Relaxed structures from a DFT study of Ti on La's site in LaAlO3 (R-3c)

They can include metastable forms and reference structures, such as a clean host or a free molecule. Learned potentials proposed many of the starting structures, and made any amorphous part.

A periodic cell (Al40La39O120Ti, charge +1), relaxed in r2SCAN:
200
Lattice="-2.6844 -4.6495 13.1107 8.0532 7.7492 8.7405 -13.4219 1.5498 4.3702" pbc="T T T"
Al 0 0.009 0.046
La -5.376 0.017 3.303
O 1.372 2.487 3.326
O -2.916 -0.069 3.396
Al -2.662 1.534 4.372
Al -8.07 1.555 4.383
O -6.732 0.727 5.436
La -0.041 3.056 5.41
O -2.582 3.175 5.384
O 2.893 3.154 5.392
La -2.692 -1.5 5.464
O -1.414 0.808 5.548
La -5.352 3.089 5.458
O -4.054 0.916 5.582
O -9.43 0.965 5.616
O 1.347 1.027 5.667
Al -0.01 0.035 6.49
Al -5.381 -0.008 6.56
Al -2.696 4.64 6.563
Al 2.669 4.636 6.555
Ti -13.177 0.733 7.383
O -1.323 -0.999 7.482
O -6.751 -0.917 7.53
O -9.432 3.623 7.524
O 1.325 3.716 7.533
La -2.687 1.549 7.639
O -4.044 3.726 7.553
La 5.32 6.183 7.608
O -4.046 -0.768 7.692
O -9.48 -0.695 7.733
O -11.283 1.437 7.739
O -5.537 1.483 7.734
La -8.006 1.553 7.662
O -6.734 3.903 7.684
O -1.359 3.888 7.676
O 4.014 3.915 7.698
O -0.161 1.447 7.792
O 2.527 6.127 7.751
Al -2.686 -1.577 8.744
Al -10.831 3.096 8.746
Al -5.374 3.091 8.743
Al -0.008 3.089 8.737
O -13.241 0.228 9.439
O -2.511 0.043 9.728
O -9.445 2.199 9.734
O 0.161 4.71 9.744
O -1.34 -2.386 9.81
O -7.882 0.028 9.772
La -5.367 -0.032 9.837
La -0.004 -0.012 9.823
O -4.046 2.269 9.816
O 1.343 2.31 9.825
La -8.073 4.63 9.824
La -2.686 4.626 9.827
La 2.678 4.645 9.835
O -5.211 4.69 9.761
O -1.324 6.949 9.801
O 4.144 6.973 9.765
La -10.736 0.008 9.875
O -6.739 2.457 9.925
O -1.351 2.481 9.949
O -4.006 -2.211 9.99
O 1.391 7.1 9.976
O 6.943 7.145 10.256
Al -8.074 1.528 10.918
Al -2.685 1.539 10.919
Al 2.669 1.538 10.924
Al -5.382 6.181 10.916
Al 0.008 6.187 10.927
Al 5.381 6.214 10.962
O -9.404 0.61 11.916
O -4.035 0.611 11.903
O 1.334 0.616 11.917
O -6.718 5.25 11.91
O -1.351 5.265 11.898
O 4.053 5.257 11.907
La -8.053 -1.576 12.032
La -2.694 -1.544 12.043
O -12.108 0.727 11.959
O -1.346 0.806 12.037
La -5.374 3.04 11.991
La -10.769 3.109 12.02
La -0.002 3.081 12.013
La -2.671 7.726 11.982
O -10.891 -1.634 12.114
O -5.549 -1.618 12.1
O -0.175 -1.622 12.102
O -6.721 0.813 12.054
O -8.252 3.037 12.063
O -2.861 3.03 12.097
O 2.537 3.032 12.107
O 1.337 5.44 12.059
O -4.034 5.451 12.051
O -0.185 7.679 12.118
O -4.1 -3.909 12.157
O -5.574 7.674 12.157
Al -10.749 -0.017 13.105
Al -5.378 -0.017 13.117
Al -0.009 -0.007 13.112
Al -8.075 4.63 13.097
Al -2.675 4.627 13.101
Al 2.695 4.638 13.118
O -7.894 -3.05 14.123
O -2.501 -3 14.082
O -10.621 1.604 14.097
O -5.209 1.592 14.124
O 0.164 1.598 14.133
La -5.413 6.047 14.07
O -2.502 6.248 14.123
O 2.834 6.247 14.128
O -7.853 6.279 14.127
O -9.401 -0.807 14.185
O -4.03 -0.817 14.167
La -8.07 1.524 14.194
La -2.693 1.521 14.205
La 2.673 1.536 14.209
O -6.716 3.817 14.156
O -1.337 3.828 14.16
O 4.034 3.835 14.177
La 0.035 6.167 14.188
La -5.328 -3.089 14.285
O -12.091 -0.642 14.304
O -6.716 -0.638 14.319
O -1.357 -0.611 14.298
O -9.388 4.018 14.317
O -4.023 4.006 14.32
O 1.349 4.012 14.319
O -4.08 8.448 14.272
Al -13.43 -1.565 15.318
Al -8.063 -1.56 15.301
Al -2.693 -1.583 15.32
Al -5.386 3.068 15.301
Al -0.004 3.095 15.292
Al -2.631 7.721 15.252
O -4.149 6.828 16.162
O -14.776 -2.526 16.305
O -9.418 -2.486 16.274
O -4.076 -2.395 16.301
O -6.736 2.164 16.272
O -1.368 2.21 16.285
O -12.095 -2.301 16.426
O -6.74 -2.307 16.425
La -10.751 -0.017 16.398
La -5.373 -0.027 16.394
O -2.864 -0.021 16.449
La -0.033 0 16.395
O -9.407 2.346 16.404
O -4.051 2.372 16.433
O 1.325 2.382 16.44
La -8.098 4.599 16.387
La -2.672 4.583 16.385
O -0.196 4.619 16.444
La 2.679 4.637 16.402
O -6.637 7.056 16.412
O -8.226 -0.07 16.483
O -5.568 4.58 16.48
O 5.179 4.56 16.503
Al -8.066 1.539 17.481
Al -2.702 1.544 17.485
Al 2.669 1.537 17.481
Al -5.411 6.123 17.514
Al -0.013 6.197 17.49
O -10.561 -1.494 18.489
O -1.345 0.747 18.546
O 2.864 3.135 18.52
O -7.894 3.174 18.48
O -2.554 3.167 18.489
O 1.362 5.37 18.513
O -4.012 5.468 18.52
La -13.469 -1.516 18.597
O -12.097 0.712 18.551
O -6.723 0.763 18.565
La -5.384 3.053 18.584
La -0.015 3.099 18.572
O -9.411 0.936 18.69
O -4.037 0.924 18.691
O 1.338 0.928 18.695
O -1.327 5.546 18.698
O -6.702 5.627 18.721
Al -10.758 -0.021 19.665
Al -2.692 4.646 19.672
Al 2.67 4.631 19.692
Al -8.068 4.651 19.676
O -9.421 3.7 20.643
O -4.07 3.739 20.625
O 1.285 3.728 20.609
O -10.94 1.466 20.848
La -8.07 1.533 20.758
La -2.682 1.531 20.754
O -6.74 3.893 20.8
O -1.381 3.871 20.808
La -5.375 6.167 20.83
O -5.534 1.483 20.854
Al -5.378 3.087 21.849
Al 0.012 3.099 21.856
O -9.399 2.268 22.913
La -2.672 4.633 22.948
O -5.217 4.689 22.876
La -8.068 4.635 22.955
O -6.714 2.467 23.076

A periodic cell (Al40La39O120Ti, charge -1, atomic moments summing to 1.7 μB), relaxed in r2SCAN:
200
Lattice="-2.6844 -4.6495 13.1107 8.0532 7.7492 8.7405 -13.4219 1.5498 4.3702" pbc="T T T"
Ti -0.491 0.065 2.764
O 1.504 2.515 3.246
La -5.367 0.006 3.295
O -2.75 0.009 3.27
O -1.174 2.117 3.348
Al -2.653 1.548 4.387
Al -8.058 1.553 4.385
O -9.537 0.894 5.393
O -4.15 0.909 5.398
La 0.02 3.027 5.446
La -2.628 -1.516 5.458
O -6.835 0.637 5.529
O 1.28 0.91 5.492
O -7.943 3.092 5.486
La -5.367 3.096 5.48
O -2.555 3.116 5.451
O 2.811 3.103 5.489
O -1.498 0.673 5.611
Al 0.007 0.003 6.538
Al -10.774 0.026 6.598
Al -5.36 -0.001 6.566
Al 2.684 4.648 6.568
Al -2.672 4.653 6.563
O -9.25 -0.663 7.578
O -3.897 -0.632 7.606
O -6.586 4.008 7.609
O -1.226 4.006 7.617
O 4.149 4.015 7.625
La 5.374 6.195 7.648
O -6.578 -0.914 7.716
O -1.217 -0.891 7.746
La -2.663 1.548 7.664
O -10.713 1.557 7.67
La -8.073 1.554 7.666
O -5.469 1.551 7.655
O -0.1 1.554 7.675
O -3.905 3.744 7.7
O -9.263 3.772 7.728
O 1.465 3.753 7.72
Al -10.761 3.082 8.747
Al -5.363 3.1 8.749
Al -8.054 -1.545 8.754
Al -2.681 -1.545 8.751
Al 0.006 3.099 8.751
O 6.561 7.109 9.746
O -4.149 -2.189 9.779
O -7.929 0.008 9.839
La -5.368 0.007 9.839
La 0.003 0.003 9.833
La -10.798 0.053 9.802
O -6.812 2.457 9.799
O -1.45 2.453 9.805
La -8.064 4.639 9.842
La -2.683 4.646 9.841
La 2.676 4.637 9.842
O -5.251 4.654 9.838
O 1.22 7.103 9.781
O -1.466 -2.465 9.91
O -13.311 -0.058 9.949
O -2.577 -0.004 9.864
O -9.485 2.218 9.91
O -4.135 2.202 9.901
O 1.237 2.197 9.899
O 0.115 4.646 9.853
O -1.461 6.837 9.9
O 3.895 6.825 9.907
Al -5.362 -3.096 10.932
Al -8.048 1.553 10.938
Al -2.679 1.552 10.945
Al -5.362 6.199 10.937
Al 0.008 6.2 10.936
Al 5.356 6.18 10.933
O -3.885 -3.739 11.952
La -13.41 -1.529 12.024
O -10.852 -1.55 12.036
La -8.063 -1.538 12.014
O -5.469 -1.548 12.03
La -2.674 -1.538 12.03
O -0.113 -1.547 12.031
O -11.96 0.914 12.012
O -6.59 0.907 11.983
O -1.226 0.905 11.991
La -10.737 3.093 12.017
O -8.153 3.105 12.035
La -5.363 3.107 12.031
O -2.786 3.1 12.037
La 0.005 3.099 12.035
O 2.573 3.107 12.029
O -3.903 5.545 11.966
O 1.478 5.563 11.974
O -5.455 7.749 12.035
La -2.667 7.739 12.029
O -0.096 7.754 12.023
O -9.271 0.649 12.088
O 1.46 0.647 12.085
O -3.908 0.651 12.091
O -6.589 5.302 12.082
O -1.216 5.302 12.089
O 4.175 5.293 12.098
Al -10.734 0.001 13.124
Al -5.366 0.004 13.125
Al 0 -0.008 13.128
Al -8.043 4.65 13.127
Al -2.685 4.653 13.125
Al 2.695 4.654 13.129
La -10.74 -3.099 14.209
O -7.943 -3.106 14.224
La -5.389 -3.069 14.203
O -2.603 -3.117 14.232
O -1.47 -0.651 14.165
O -12.195 -0.643 14.174
O -6.828 -0.647 14.158
O -10.612 1.545 14.232
O -5.254 1.549 14.223
La -2.685 1.547 14.226
La 2.681 1.546 14.216
La -8.057 1.553 14.214
O 0.114 1.552 14.214
O -9.499 4.004 14.176
O -4.138 4.002 14.163
O 1.225 4.013 14.167
O -7.924 6.192 14.234
La -5.351 6.215 14.24
O -2.605 6.219 14.201
La -0.018 6.207 14.226
O 2.809 6.201 14.215
O -9.51 -0.913 14.267
O -4.146 -0.907 14.281
O -6.82 3.737 14.258
O 3.9 3.728 14.269
O -1.454 3.759 14.271
O -4.206 8.428 14.349
Al -13.415 -1.55 15.321
Al -2.677 -1.57 15.33
Al -8.05 -1.547 15.309
Al -10.734 3.1 15.312
Al -5.366 3.11 15.306
Al 0.002 3.1 15.31
O -11.946 -2.191 16.343
O -6.571 -2.187 16.341
O 1.465 2.455 16.349
O -6.521 7.22 16.324
La -10.743 -0.005 16.405
O -8.162 0.006 16.394
La -5.368 0.016 16.409
O -2.826 -0.01 16.411
La 0.02 -0.002 16.409
O -1.23 2.182 16.441
O -9.28 2.462 16.365
O -3.917 2.462 16.361
La -8.044 4.636 16.405
O -0.102 4.637 16.416
O -5.495 4.681 16.378
La -2.672 4.654 16.415
La 2.698 4.658 16.39
O 5.268 4.659 16.389
O -14.626 -2.462 16.477
O -9.264 -2.452 16.464
O -6.598 2.209 16.453
O -3.842 6.789 16.488
Al -8.053 1.549 17.496
Al -2.683 1.543 17.501
Al 2.693 1.555 17.493
Al -5.353 6.26 17.479
O -9.509 0.897 18.533
O -4.142 0.93 18.549
O 1.238 0.906 18.541
O -6.845 5.562 18.492
O -1.464 5.576 18.536
La -13.46 -1.58 18.647
O -12.195 0.641 18.637
O -6.824 0.642 18.629
O -1.454 0.635 18.629
O -7.938 3.094 18.596
La -5.367 3.12 18.586
O -2.547 3.101 18.587
La 0.003 3.101 18.585
O 2.797 3.103 18.584
O -4.153 5.269 18.639
O 1.221 5.297 18.648
Al -10.736 -0.001 19.68
Al -8.05 4.66 19.669
Al -2.681 4.66 19.675
O -6.583 4.02 20.712
O -1.212 4.017 20.718
La -8.045 1.549 20.77
La -2.678 1.541 20.756
O -10.83 1.562 20.766
O -5.487 1.552 20.774
O -0.108 1.556 20.763
O -3.896 3.735 20.827
O 1.473 3.74 20.828
O -9.266 3.754 20.829
Al -5.363 3.103 21.862
Al 0.002 3.098 21.863
O -6.828 2.461 22.898
La -8.046 4.652 22.944
O -9.505 2.203 23.012
O -5.253 4.643 22.969
Al -8.042 4.651 26.208

A periodic cell (Al40La39O120Ti, atomic moments summing to 0.9 μB), relaxed in r2SCAN:
200
Lattice="-2.6844 -4.6495 13.1107 8.0532 7.7492 8.7405 -13.4219 1.5498 4.3702" pbc="T T T"
Al -0.005 0.016 0.025
O -1.354 2.248 3.215
La -5.372 0.02 3.292
O 1.404 2.515 3.304
O -2.91 -0.041 3.361
Al -2.657 1.544 4.365
Al -8.064 1.563 4.378
O -6.761 0.689 5.445
La -0.029 3.053 5.406
O -2.562 3.167 5.404
O 2.892 3.15 5.401
La -2.661 -1.487 5.452
O -4.084 0.941 5.534
La -5.35 3.101 5.457
O -1.443 0.77 5.552
O -9.449 0.971 5.563
O 1.334 1.025 5.635
Al -10.696 -0.003 6.538
Al -0.006 0.027 6.488
Al -5.371 0.004 6.555
Al 2.671 4.645 6.55
Ti -13.232 0.828 7.34
O -1.293 -0.983 7.537
O -6.692 -0.922 7.57
La -2.682 1.558 7.638
O -9.386 3.648 7.557
O -4 3.728 7.591
O 1.373 3.712 7.575
La 5.334 6.2 7.616
O -3.998 -0.697 7.672
O -9.396 -0.649 7.697
O -11.175 1.478 7.703
O -5.547 1.517 7.702
La -8.02 1.562 7.657
O -6.688 3.966 7.669
O -1.312 3.955 7.655
O 4.062 3.968 7.665
O 2.512 6.153 7.719
O -0.171 1.483 7.756
Al -2.683 -1.556 8.739
Al -8.061 -1.538 8.746
Al -10.819 3.086 8.729
Al -5.371 3.105 8.743
Al -0.004 3.102 8.734
O -13.251 0.166 9.57
O -1.375 -2.417 9.817
La -10.761 0.024 9.837
O -7.863 0.029 9.79
La -5.361 -0.007 9.836
O -2.496 0.042 9.76
La 0.003 0.004 9.814
O -9.457 2.192 9.763
O -4.079 2.238 9.828
O 1.3 2.265 9.838
La -8.074 4.643 9.826
La -2.682 4.649 9.829
O -5.193 4.689 9.784
O 0.172 4.702 9.768
La 2.684 4.659 9.829
O -1.377 6.904 9.823
O 4.058 6.922 9.791
O -4.048 -2.175 9.933
O -6.762 2.484 9.894
O -1.389 2.507 9.907
O 1.33 7.134 9.92
O 6.819 7.164 10.1
Al -5.379 -3.102 10.941
Al -8.068 1.541 10.917
Al -2.684 1.553 10.92
Al 2.675 1.553 10.922
Al -5.379 6.198 10.922
Al 0.006 6.202 10.926
Al 5.379 6.221 10.942
O -9.367 0.614 11.945
O -3.992 0.615 11.943
O -1.304 5.263 11.946
O 4.086 5.258 11.944
La -8.052 -1.559 12.021
La -2.692 -1.544 12.034
O 1.378 0.615 11.954
O -12.063 0.799 11.977
O -6.679 0.87 12.037
O -1.302 0.869 12.022
La -10.766 3.107 12.009
La -5.373 3.076 12.002
La -0.001 3.096 12.013
O -6.673 5.252 11.95
O -3.987 5.523 12.037
O 1.385 5.51 12.034
La -2.679 7.746 11.995
O -4.036 -3.827 12.093
La -13.422 -1.558 12.058
O -10.9 -1.606 12.092
O -5.554 -1.586 12.072
O -0.184 -1.591 12.073
O -8.248 3.062 12.052
O -2.869 3.066 12.07
O 2.52 3.063 12.078
O -5.573 7.706 12.109
O -0.193 7.711 12.086
Al -10.744 -0.003 13.101
Al -5.376 -0.003 13.113
Al -0.007 0.001 13.109
Al -8.066 4.649 13.1
Al -2.679 4.646 13.107
Al 2.695 4.654 13.113
O -7.881 -3.053 14.141
O -2.498 -3.016 14.107
O -10.594 1.599 14.125
O -5.2 1.595 14.143
La -5.395 6.132 14.132
O -7.863 6.265 14.139
La -10.725 -3.098 14.203
O -9.433 -0.841 14.192
O -4.065 -0.848 14.179
La -8.061 1.545 14.198
La -2.691 1.536 14.205
O 0.172 1.594 14.153
La 2.676 1.555 14.205
O -6.755 3.796 14.185
O -1.387 3.788 14.186
O 3.985 3.792 14.193
O -2.492 6.247 14.151
La 0.023 6.193 14.193
O 2.857 6.24 14.15
O -4.093 8.435 14.244
La -5.323 -3.095 14.273
O -12.12 -0.618 14.271
O -6.752 -0.607 14.278
O -1.389 -0.597 14.261
O -9.43 4.047 14.276
O -4.066 4.041 14.276
O 1.302 4.04 14.269
Al -2.691 -1.578 15.315
Al -13.426 -1.55 15.31
Al -8.058 -1.548 15.294
Al -5.379 3.092 15.298
Al -0.004 3.108 15.293
O -14.738 -2.51 16.326
O -9.377 -2.484 16.308
O -6.685 2.165 16.314
O -1.314 2.196 16.328
O -4.058 6.838 16.259
O -6.699 -2.251 16.406
O -12.054 -2.241 16.41
La -10.748 -0.008 16.394
La -5.367 -0.02 16.39
O -2.865 -0.003 16.426
La -0.026 0.005 16.391
O -9.362 2.406 16.388
O -3.997 2.428 16.403
O 1.376 2.434 16.409
La -8.081 4.625 16.385
La -2.683 4.622 16.383
O -0.196 4.64 16.425
La 2.683 4.655 16.39
O -6.627 7.094 16.39
O -8.234 -0.04 16.453
O -5.562 4.611 16.459
O 5.175 4.597 16.465
Al -8.06 1.553 17.479
Al -2.696 1.555 17.482
Al 2.675 1.551 17.479
Al -5.391 6.17 17.507
O -10.545 -1.502 18.511
O 2.871 3.137 18.527
O -7.882 3.163 18.504
O -2.535 3.157 18.511
O 1.316 5.336 18.536
La -13.465 -1.527 18.605
O -12.13 0.682 18.56
O -6.765 0.72 18.578
O -1.39 0.704 18.564
O -9.446 0.957 18.647
O -4.079 0.952 18.642
La -5.375 3.088 18.577
La -0.011 3.112 18.57
O -4.061 5.399 18.558
O -1.375 5.58 18.647
O 1.299 0.956 18.652
O -6.749 5.632 18.662
Al -10.754 -0.007 19.662
Al -5.376 0.006 19.668
Al -8.063 4.663 19.669
Al -2.689 4.657 19.67
La -2.686 1.54 20.749
O -9.368 3.699 20.684
O -4.01 3.722 20.676
O 1.342 3.718 20.654
O -10.941 1.5 20.821
La -8.066 1.547 20.756
O -5.545 1.513 20.825
O -1.324 3.941 20.777
O -6.685 3.96 20.774
Al -5.374 3.102 21.849
Al 0.008 3.11 21.851
O -9.442 2.234 22.931
La -8.064 4.654 22.946
O -5.197 4.689 22.891
O -6.755 2.496 23.026

A periodic cell (Al40La39O120Ti, charge +1), relaxed in r2SCAN:
200
Lattice="-2.6844 -4.6495 13.1107 8.0532 7.7492 8.7405 -13.4219 1.5498 4.3702" pbc="T T T"
O -2.99 0.031 3.24
O -0.967 1.748 3.338
O 1.52 2.587 3.251
Ti 0.002 0.003 3.894
Al -2.665 1.5 4.346
Al -13.419 1.549 4.383
Al -8.057 1.564 4.392
O -1.376 0.485 5.381
O 1.101 0.958 5.383
O -2.428 3.061 5.417
O -6.787 0.653 5.48
O -4.071 0.929 5.487
La -5.357 3.102 5.453
O 2.848 3.06 5.507
La 0.009 3.169 5.477
O -9.505 0.997 5.577
Al -5.364 0.002 6.562
Al 2.689 4.655 6.57
Al -0.003 0.004 6.652
O -1.247 -0.947 7.636
O -3.944 -0.641 7.643
La -7.996 1.541 7.647
O -0.204 1.553 7.646
O -9.33 3.618 7.622
O -3.937 3.717 7.627
O -6.633 4.008 7.647
La 5.385 6.213 7.649
O -6.644 -0.904 7.653
O -9.357 -0.545 7.7
O -11.438 1.521 7.708
O -5.51 1.546 7.661
La -2.717 1.563 7.689
O 1.421 3.733 7.653
O -1.262 4.024 7.651
O 4.11 4.045 7.7
Al -2.688 -1.555 8.741
Al -10.791 3.115 8.722
Al -5.374 3.103 8.745
Al -0.007 3.107 8.748
Al -8.058 -1.541 8.751
O -13.15 0.125 9.746
O 6.563 7.122 9.711
O -1.426 -2.451 9.835
O -4.121 -2.179 9.819
La -10.689 -0.043 9.848
O -2.526 0.015 9.814
O -9.567 2.117 9.785
O -4.118 2.18 9.846
O 1.256 2.176 9.83
O -6.821 2.471 9.823
O -1.434 2.484 9.839
O -5.201 4.647 9.828
La -8.057 4.655 9.834
La -2.679 4.664 9.842
O 0.172 4.657 9.83
La 2.688 4.66 9.84
O -1.417 6.844 9.834
O 3.925 6.785 9.824
O -7.884 -0.008 9.857
La -5.369 -0.01 9.855
La -0.009 -0.001 9.874
O 1.253 7.132 9.852
Al -8.061 1.545 10.922
Al 2.677 1.544 10.93
Al -2.684 1.551 10.938
Al -5.371 6.203 10.918
Al -0.002 6.2 10.933
Al 5.412 6.277 10.929
O -3.933 -3.73 11.973
La -8.039 -1.562 12.036
La -2.684 -1.573 12.021
O -0.16 -1.556 12.029
O -10.903 -1.545 12.026
O -5.524 -1.547 12.024
O -9.306 0.634 12.03
O 1.422 0.631 12.023
O -11.98 0.949 12.009
O -6.616 0.937 12.018
O -1.247 0.921 12.002
O -8.253 3.114 11.979
La -5.369 3.11 12.028
O -2.858 3.094 12.033
La 0.002 3.104 12.023
O 2.539 3.105 12.015
O -6.64 5.289 12.014
O -1.253 5.265 12.004
O -3.946 5.569 12.019
O 1.449 5.56 12.01
La 2.662 7.747 12.01
O -5.543 7.755 11.972
La -2.698 7.757 12.019
O -3.926 0.609 12.055
La -10.716 3.122 12.055
O 4.206 5.276 12.068
O -0.179 7.74 12.072
Al -10.735 0.004 13.119
Al -5.371 -0.012 13.13
Al -0.006 0 13.119
Al 2.692 4.647 13.119
Al -8.036 4.66 13.124
Al -2.679 4.654 13.113
O -2.475 -3.043 14.082
O -4.077 8.319 14.079
La -10.734 -3.094 14.213
O -7.871 -3.104 14.213
La -5.334 -3.144 14.2
O -9.483 -0.922 14.217
O -12.169 -0.622 14.201
O -6.821 -0.612 14.182
O -1.455 -0.591 14.195
La -8.06 1.54 14.195
O -5.192 1.541 14.218
La -2.687 1.545 14.2
La 2.677 1.544 14.212
O -10.577 1.552 14.206
O 0.168 1.554 14.201
O -6.796 3.691 14.162
O -1.423 3.728 14.199
O 3.934 3.731 14.219
O -9.473 4.01 14.201
O -4.109 4.035 14.218
O 1.258 4.018 14.202
O -2.464 6.208 14.189
La -0.001 6.205 14.208
O 2.831 6.205 14.207
La 5.308 6.179 14.214
La -5.345 6.251 14.193
O -4.156 -0.984 14.312
O -7.806 6.186 14.315
Al -13.423 -1.552 15.296
Al -8.03 -1.55 15.293
Al -2.638 -1.62 15.3
Al -5.384 3.127 15.285
Al -0.006 3.103 15.289
Al -2.77 7.745 15.297
O -14.678 -2.483 16.344
O -3.898 6.693 16.347
O -9.279 -2.474 16.397
O -11.988 -2.197 16.383
O -6.522 -2.137 16.363
O -2.911 -0.067 16.435
La -10.735 -0.004 16.398
O -8.204 -0.005 16.398
La 0.006 0.031 16.379
La -5.39 0.062 16.379
O -6.646 2.209 16.385
O -1.292 2.173 16.373
O -9.327 2.45 16.394
O -3.978 2.48 16.407
O 1.405 2.463 16.395
La -8.091 4.603 16.383
La -2.672 4.629 16.375
La 2.671 4.643 16.402
O 5.201 4.642 16.39
O -5.625 4.721 16.358
O -0.175 4.67 16.38
O -6.394 7.589 16.446
Al 2.678 1.54 17.483
Al -8.056 1.551 17.487
Al -2.698 1.553 17.489
Al -5.333 6.244 17.452
O -10.537 -1.527 18.546
O -6.802 5.67 18.523
La -13.472 -1.552 18.57
O -12.17 0.628 18.584
O -6.777 0.625 18.566
O -1.416 0.646 18.572
O -9.47 0.932 18.589
O -4.105 0.932 18.593
O 1.258 0.896 18.578
O -7.875 3.119 18.565
La -5.367 3.113 18.581
O -2.528 3.111 18.572
La -0.003 3.097 18.588
O 2.833 3.092 18.567
O -4.138 5.316 18.599
O 1.259 5.281 18.575
O -1.42 5.553 18.58
Al -10.747 -0.02 19.66
Al -5.356 0.003 19.665
Al 2.686 4.648 19.664
Al -8.062 4.659 19.663
Al -2.686 4.65 19.672
O -9.324 3.716 20.747
O -6.62 4.032 20.724
O -10.923 1.518 20.768
La -8.059 1.551 20.759
O -5.539 1.551 20.759
La -2.686 1.565 20.774
O -0.183 1.561 20.754
O -3.948 3.735 20.753
O 1.424 3.737 20.764
O -1.264 4.019 20.771
La -5.37 6.17 20.796
Al -5.369 3.099 21.846
Al 0.003 3.097 21.859
O -9.478 2.167 22.922
O -6.79 2.471 22.93
O -5.201 4.669 22.909
La -8.062 4.649 22.962

A periodic cell (Al16La15O48Ti, charge +1), relaxed in r2SCAN with forces of up to 0.28 eV/Å left:
80
Lattice="-5.3688 3.0997 8.7405 -5.3688 -3.0997 -8.7405 0 -6.1993 8.7405" pbc="T T T"
Ti -5.892 -3.143 -6.126
Al -8.016 -1.609 -4.359
O -4.054 -2.218 -3.227
O -5.28 -4.727 -3.14
O -6.831 -2.437 -3.132
Al -5.344 -3.123 -2.205
La -5.333 -6.174 -1.107
O -3.896 -3.789 -1.099
La -7.993 -1.6 -1.125
La -2.696 -1.576 -1.116
O -6.592 -3.977 -0.956
O -5.407 -1.591 -1.038
Al -8.06 -4.645 0.014
Al -5.387 -0.019 0.006
O -5.349 -7.733 1.004
O -8.142 -3.014 1.049
O -6.926 -0.669 1.003
O -4.144 -5.29 1.081
La -5.393 -3.131 1.078
O -2.526 -3.04 1.106
O -1.517 -0.49 1.085
O -4.198 -0.894 1.222
O -6.852 -5.488 1.279
O -9.737 -0.7 1.54
Al -5.333 -6.267 2.195
Al -2.788 -1.589 2.208
Al -8.059 -1.538 2.283
O -3.838 -6.948 3.147
O -6.515 -2.352 3.108
O -6.454 -7.512 3.227
O -1.021 -1.898 3.152
La -2.684 -4.745 3.299
La -8.024 -4.614 3.337
O -2.722 -0.073 3.314
La -5.389 -0.011 3.306
O -5.435 -4.838 3.429
O -3.835 -2.547 3.377
O -7.858 -0.068 3.409
O -9.153 -2.492 3.459
Al -5.36 -3.136 4.393
Al -10.671 -3.046 4.401
Al -8.063 1.506 4.382
O -7.868 -6.188 5.347
O -1.486 -3.724 5.308
O -2.668 -6.158 5.403
O -6.845 -3.694 5.434
O -5.326 -1.493 5.375
O -4.123 0.922 5.431
La -5.317 -6.279 5.494
La -2.654 -1.56 5.485
La -8.076 -1.496 5.495
O -9.526 -4.048 5.588
O -4.164 -3.932 5.621
O -6.772 0.792 5.644
Al -2.675 -4.65 6.535
Al -8.02 -4.673 6.562
Al -5.348 -0.01 6.577
O -6.551 -5.359 7.534
O -1.177 -5.391 7.467
O -3.896 -0.76 7.525
La -5.404 -3.11 7.615
O -9.203 -5.636 7.736
O -3.875 -5.562 7.74
O -8.121 -3.159 7.724
O -2.651 -3.143 7.697
O -6.582 -0.922 7.712
O -5.363 1.477 7.846
Al -10.709 -6.159 8.649
Al -8.038 -1.563 8.767
O -4.147 -2.261 9.739
O -5.348 -4.651 9.82
La -2.811 -4.536 9.773
La -5.341 -0.062 9.847
La -8.05 -4.674 9.868
O -6.831 -2.414 9.939
Al -5.371 -3.093 10.93
O -3.849 -3.792 11.917
O -5.423 -1.49 12.001
O -6.547 -3.962 12.117
La -5.365 -3.106 14.153
